Al2InPAs2 (I-4m2); DFT-PBEsol; V/N: 23.6 Å³ per atom
SiGe (P-6m2); DFT-PBEsol; lowest optical-branch frequency at the BZ center (negative for an imaginary mode): 51.35 cm-1; mean phonon thermal conductivity κ_ph at a temperature of 300 K: 36.59 W/m-K; κ_ph(300 K) perpendicular to the c axis: 43.59 W/m-K; c-axis lattice thermal conductivity at 300 K: 22.61 W/m-K; isotopically pure lattice thermal conductivity κ_pure at 300 K, averaged over x, y and z: 39.76 W/m-K
Li2GeS3 (Cc); DFT-r2SCAN; static ε_r: 7.1
Ba2GeS2Se2 (P21/m); DFT-PBEsol; hole eff. mass (directional harmonic avg.): 0.553 mₑ; arithmetic mean of the Voigt and Reuss shear moduli: 16.66 GPa; Hill-averaged Young's modulus: 42.62 GPa; maximum zone-centre phonon frequency ω_max of the modelled cell: 388.9 cm-1; ν_H: 0.279; longitudinal sound velocity v_l (polycrystalline): 3.371 km/s
Al3RuZr2 (R-3m); PET-OMAD-S (machine-learned potential); arithmetic mean of the Voigt and Reuss shear moduli: 63.94 GPa; Hill-averaged Young's modulus: 164.7 GPa; elastic constant C11: 207.5 GPa; elastic constant C12: 95.42 GPa; elastic constant C13: 84.69 GPa; elastic constant C33: 219.3 GPa
SnMnCu2SSe3 (Cm); r2SCAN+rVV10; net magnetization: 0.62 μB/atom
YSc2AlN4 (R-3m), +1.6% biaxial strain in the (10-10) plane; PET-OMat-S (machine-learned potential); energy difference ΔE with respect to the unstrained lattice: 6.734 meV per atom; average in-plane stress (tensile positive): 5.647 GPa
HgCa2NAs (P4/mmm); TM; density of states within about 0.2 eV of the Fermi energy: 0.229 states/eV per atom
L12 PtFe3 (Pm-3m); MS-B86bl; V/N: 12.9 Å³ per atom [observed: volume = 14.49 Å³/atom (diffraction)]
AlIn2AsSb2 (P3m1), (0001) biaxial strain, ε_∥ = +2%, ε_⊥ = 0; LC-ωPBE; calculated minimum direct band gap: 4.447 eV; energy difference ΔE with respect to the unstrained lattice: 11.20 meV per atom; average in-plane stress (tensile positive): 2.955 GPa
FeBaAsO6 (P312); DFT-r2SCAN (remark: not the ground state); enthalpy of formation: -1.84 eV atom⁻¹
AlFe3 (Fm-3m); MEAM (force field); lowest optical-branch frequency at the BZ center (negative for an imaginary mode): 232.3 cm-1